First-principles data

Measurements on unstrained SiO2 (P42/mnm) find an optical gap of 8.75 eV (single crystal, 290 K, optical absorption threshold). We ran DFT (PBE) on orthorhombic tridymite (silicon dioxide) [C2221] (-1% uniaxial strain parallel to [010]) and found that its calculated min. direct gap is 5.559 eV.
When Ga5InN6 [P3m1] is calculated with r²SCAN0, the calculated min. direct gap is 2.758 eV.
We ran r²SCAN+D3(BJ)-ATM on SrCaZrTiO6 [P-42c] (-1% uniaxial strain parallel to [001]) and found that its calculated min. direct gap is 3.232 eV.
We ran WC on GaNbO4 [Cmmm] and found that its calculated min. direct gap is 1.547 eV.